{"formula": "Ba₂SrTi₃O₉", "sg": "Cmmm", "case": "at 5 GPa", "xc": "r2SCAN", "a-axis lattice constant [Å]": 5.570, "b-axis length [Å]": 16.69, "lattice parameter c [Å]": 3.935, "ρ_calc [g/cc]": 5.900, "mean distance to the closest neighbouring atom [Å]": 2.124}
{"formula": "wurtzite GaP", "sg": "P6₃mc", "experiment": "GaP (P63mc): a = 3.839, c = 6.34 Å (nanostructure, powder X-ray diffraction); GaP (zincblende, F-43m): density = 4138 kg/m³ (298 K)", "xc": "r2SCAN", "a-axis lattice constant [Å]": 3.842, "lattice parameter c [Å]": 6.337, "ρ_calc [g/cc]": 4.128, "mean distance to the closest neighbouring atom [Å]": 2.358, "shortest Ga nearest-neighbour distance [Å]": 2.358, "maximum distance from Ga to its first-shell neighbors [Å]": 2.369}
{"formula": "SiGe", "sg": "Pmma", "case": "-2% (100) biaxial strain", "xc": "PBEsol", "a-axis lattice constant [Å]": 3.960, "b-axis length [Å]": 3.845, "lattice parameter c [Å]": 5.420, "ρ_calc [g/cc]": 4.053, "mean distance to the closest neighbouring atom [Å]": 2.359, "shortest Ge nearest-neighbour distance [Å]": 2.364}
{"formula": "Pt₆GeSi₂", "sg": "P6̄2m", "case": "-2% (0001) biaxial strain", "xc": "PBE", "a-axis lattice constant [Å]": 6.535, "lattice parameter c [Å]": 3.689, "ρ_calc [g/cc]": 15.81, "mean distance to the closest neighbouring atom [Å]": 2.447, "shortest Si nearest-neighbour distance [Å]": 2.368, "maximum distance from Si to its first-shell neighbors [Å]": 2.368}
{"formula": "Hf₃S₄Se₂", "case": "two-dimensional (2D) nanosheet", "xc": "PBE", "a-axis lattice constant [Å]": 3.687, "b-axis length [Å]": 19.12, "mean distance to the closest neighbouring atom [Å]": 2.573, "out-of-plane distance between the outermost atoms [Å]": 3.296, "shortest Hf nearest-neighbour distance [Å]": 2.537, "maximum distance from Hf to its first-shell neighbors [Å]": 2.693}
{"formula": "W3MoS8", "sg": "P-6m2", "case": "+2.4% uniaxial strain along [0001]", "xc": "PBE+D3(BJ)", "a-axis lattice constant [Å]": 3.151, "lattice parameter c [Å]": 24.81, "ρ_calc [g/cc]": 7.036, "mean distance to the closest neighbouring atom [Å]": 2.407, "shortest W nearest-neighbour distance [Å]": 2.409, "maximum distance from W to its first-shell neighbors [Å]": 2.409}
{"formula": "FeZnAsCl", "sg": "Cm", "case": "-2.4% biaxial strain in the (001) plane", "xc": "PBE+D3(BJ)", "a-axis lattice constant [Å]": 14.72, "b-axis length [Å]": 3.938, "lattice parameter c [Å]": 6.737, "ρ_calc [g/cc]": 4.424, "mean distance to the closest neighbouring atom [Å]": 2.361, "shortest Cl nearest-neighbour distance [Å]": 2.395}
{"formula": "Ag₂CoAlF₇", "sg": "Imma", "experiment": "a = 7.252, b = 10.16, c = 7.601 Å (powder, on the paper's own axes)", "xc": "PBE+U", "a-axis lattice constant [Å]": 7.337, "b-axis length [Å]": 10.24, "lattice parameter c [Å]": 7.798}
{"formula": "CdHgSSe", "sg": "Pmm2", "case": "+1.2% biaxial strain in the (001) plane", "xc": "r2SCAN", "a-axis lattice constant [Å]": 4.326, "b-axis length [Å]": 4.331, "lattice parameter c [Å]": 5.903, "ρ_calc [g/cc]": 6.366, "mean distance to the closest neighbouring atom [Å]": 2.594, "shortest S nearest-neighbour distance [Å]": 2.566}
{"formula": "Pb₂AlNbO₆", "sg": "Pmm2", "case": "-1.5% (001) biaxial strain", "xc": "LDA", "a-axis lattice constant [Å]": 3.844, "b-axis length [Å]": 7.622, "lattice parameter c [Å]": 3.994, "ρ_calc [g/cc]": 8.945, "mean distance to the closest neighbouring atom [Å]": 2.009, "shortest Al nearest-neighbour distance [Å]": 1.869}
{"formula": "KLaRu₂O₆", "sg": "P4/mmm", "xc": "PBEsol", "a-axis lattice constant [Å]": 3.950, "lattice parameter c [Å]": 7.640, "ρ_calc [g/cc]": 6.635, "mean distance to the closest neighbouring atom [Å]": 2.091}
{"formula": "IrCu₂In", "sg": "R3m", "case": "at 2.5 GPa", "xc": "r2SCAN", "a-axis lattice constant [Å]": 4.277, "lattice parameter c [Å]": 21.45, "ρ_calc [g/cc]": 12.73, "mean distance to the closest neighbouring atom [Å]": 2.575, "first-shell ⟨d⟩ at the In site [Å]": 2.747}